Simulation summary

## Ti2ReB2 in P4/mbm
r²SCAN results
cell volume per atom: 11.1 Å3/atom
expt.: volume = 11.09 Å³/atom (diffraction)

## Cr2Hf in Fd-3m
WC results
cell volume per atom: 14.4 Å3/atom